Calculated properties

| Formula | Space group | Case | experiment | Theory | Remark | Result |
|---|---|---|---|---|---|---|
| ordered Cs0.2K0.8F | I4/m, #87 | - | - | r2SCAN | - | E_ST (hole) 1.07 eV; depth of the hole polaron level 4.09 eV |
| Ra3SbN | Pm-3m | - | - | r2SCAN+rVV10 | - | cell volume per atom 36 Å^3/atom |
| BaInGeH | R-3m, #166 | - | - | r2SCAN+rVV10 | - | formation enthalpy -0.5 eV/atom |
| PbBi2O6 | P312 | - | - | r2SCAN+rVV10 | - | cell volume per atom 15 Å^3/atom |
| Sc2CBr2 | R-3m, #166 | - | - | optB86b-vdW | - | formation enthalpy -1.2 eV/atom |
| three-coordinate oxygen vacancy neighboring lanthanum in the polar HfO2 polymorph at a relative chemical potential Δμ(O) of −3.8 eV | - | - | - | r2SCAN (Freysoldt) | Fermi level 2 eV below the conduction edge | energy of formation 2.36 eV |
| VReO6 | C2, #5 | - | - | r2SCAN+rVV10 | - | net magnetization 0.0 μ_B/atom |
| Ba5Ag4Ge4 | Immm, #71 | - | - | PBE | - | net magnetization 0.0 μ_B/atom |
| PbF2 | Fm-3m | (331) surface | - | r2SCAN | - | surface energy γ 0.3 J/m2 |
| Mg2ZnO3(001) | Immm, #71 | - | - | r2SCAN | - | surface energy γ 1.0 J/m2 |
| YAlO3 | Pnma | - | electronic permittivity 3.625 (orthorhombic distorted perovskite (Pbnm), single crystal, along b, 300 K, spectroscopic ellipsometry) | r2SCAN | - | electronic part of the relative permittivity at the r²SCAN level 3.84 |
| Sm2Al2O5(OH) | Cm, #8 | no spin | - | r2SCAN | - | volumetric mass density 6.93 g/cm3; total density of states (TDOS) at E_F 0.095 per eV per atom |